Cl2H4MgO2 (C2/m) by rSCAN -> calculated minimum vertical band gap 6.110 eV
Cd4HfSnO8 (P2/m), at 2.5 GPa by TPSS -> calculated minimum vertical band gap 1.119 eV
BGaN2 (P3m1) by LDA -> calculated minimum vertical band gap 0.962 eV
Ag3PS4 (Pmn21), +3.6% biaxial strain in the (001) plane by GGA-PBEsol -> calculated minimum vertical band gap 1.067 eV [experimental value: unstrained Ag3PS4 (Pmn21): band gap 2.43 eV (powder, diffuse reflectance)]
La3NbO7 (Cmcm), -1.2% uniaxial strain along [100] by GGA-PBEsol -> calculated minimum vertical band gap 3.105 eV
Cu2O6TiW (R3), at 6 GPa by MS2 -> calculated minimum vertical band gap 1.028 eV
N8Si3Zr3 (P-6) by HSE06 -> calculated minimum vertical band gap 3.243 eV
Mg2O3Zn (I4/mmm), +1.6% uniaxial strain along [100], other dimensions held by LAK -> calculated minimum vertical band gap 4.262 eV
NaNbSeS (P-6m2) by GGA-PBE -> calculated minimum vertical band gap 0.907 eV
Cu2ZnSnSe4 (I-42m), at 2 GPa by PBE0 -> calculated minimum vertical band gap 1.337 eV [experimental value: Cu2ZnSnSe4 (tetragonal (kesterite or stannite), I-4) at ambient pressure: band gap 0.93 eV (300 K, spectroscopic ellipsometry)]
AlInN3Sc (P3m1), -4.5% uniaxial strain along [1-100] by GW (G0W0@PBE) -> calculated minimum vertical band gap 3.210 eV
BaAl2ZrSe6 (I-42m) by HSE06 -> calculated minimum vertical band gap 0.220 eV
AsSb3Se3 (R3m), +2.4% uniaxial strain along [1-100], other dimensions held by LDA -> calculated minimum vertical band gap 1.169 eV
Al2LaO6Sb (R32), on the lattice of LaSbFe2O6 by GGA-PBEsol -> calculated minimum vertical band gap 1.729 eV
HgIPZn (Pmm2), -2% biaxial strain in the (001) plane by LDA -> calculated minimum vertical band gap 1.261 eV
Ba2O6PbTi (Pmm2) by PBE0 -> calculated minimum vertical band gap 2.553 eV